Computed values

r2SCAN+rVV10 predicts that Cs$_{2}$SnP$_{2}$ [Ibam, #72] has a cell volume per atom of 37 A^3/atom. rev-vdW-DF2 gives Te$_{2}$Se [P6$_{3}$mc, #186] a cell volume per atom of 30 A^3/atom. r2SCAN gives Ti$_{4}$O [P2/c, #13] a cell volume per atom of 14 A^3/atom. r2SCAN+rVV10 predicts that TeOF2 [P21] has a cell volume per atom of 15 A^3/atom. Experimentally, it has a volume of 15.07 Å³/atom (diffraction). r2SCAN+rVV10 predicts that AgZn$_{2}$GaSe$_{4}$ [I-42m, #121] has a cell volume per atom of 23 A^3/atom. r2SCAN predicts that Hf(SeO$_{4}$)$_{2}$ [Pnma, #62] has a cell volume per atom of 13 A^3/atom. r2SCAN predicts that zinc-blende indium monoarsenide [F-43m, #216] has a cell volume per atom of 28 A^3/atom. Experimentally, InAs (F-43m) has a volume of 27.79 Å³/atom (diffraction). r2SCAN+U+rVV10 gives Fe$_{7}$Ti$_{5}$O$_{18}$ [P1, #1] a cell volume per atom of 10 A^3/atom. optB86b-vdW gives Bi2Te3-type indium sesquitelluride a cell volume per atom of 31 A^3/atom. In experiments on In2Te3 (F-43m), the volume is 35.18 Å³/atom (diffraction). r2SCAN+rVV10 predicts that pyrite ferrous disulfide [Pa-3, #205] has a cell volume per atom of 13 A^3/atom. Experiment gives FeS2 (Pa-3) a volume of 13.24 Å³/atom (diffraction). r2SCAN gives CoScTe [F-43m, #216] a cell volume per atom of 18 A^3/atom. r2SCAN predicts that Y$_{2}$Mg$_{3}$ [I4/mmm, #139] has a cell volume per atom of 27 A^3/atom. r2SCAN predicts that potassium tetrathiophosphate [Pnma, #62] has a cell volume per atom of 27 A^3/atom. When K3PS4 (Pnma) is measured, the volume is 26.93 Å³/atom (diffraction). r2SCAN+U predicts that RbNiAsO4 [R-3] has a cell volume per atom of 15 A^3/atom. r2SCAN gives Rh$_{4}$Sn$_{3}$As [Pm, #6] a cell volume per atom of 18 A^3/atom. r2SCAN predicts that Ni$_{2}$ZnSi$_{2}$ [P-3m1, #164] has a cell volume per atom of 12 A^3/atom. r2SCAN gives ScTaC$_{2}$ [R-3m, #166] a cell volume per atom of 12 A^3/atom. r2SCAN gives cadmium monosulfide [P6$_{3}$mc, #186] a cell volume per atom of 25 A^3/atom. As measured, CdS (F-43m) has a volume of 24.81 Å³/atom (diffraction). r2SCAN gives Ba5B4O10F2 [C2/c] a cell volume per atom of 15 A^3/atom. When it is measured, the volume is 15.02 Å³/atom (diffraction). r2SCAN+rVV10 predicts that tantalum orthoborate [I4$_{1}$/amd, #141] has a cell volume per atom of 9 A^3/atom. In experiments on it, the volume is 8.82 Å³/atom (diffraction). r2SCAN gives Cu2PSe3 [Imm2] a cell volume per atom of 21 A^3/atom. HSE06 gives Ag$_{2}$MgGeS$_{4}$ [I-4, #82] a cell volume per atom of 23 A^3/atom. r2SCAN+U predicts that diboron trioxide-I has a cell volume per atom of 9 A^3/atom. In the lab, it shows a volume of 9.05 Å³/atom (diffraction). PBEsol predicts that BaAu$_{3}$Bi$_{3}$ [Pmmn, #59] has a cell volume per atom of 27 A^3/atom.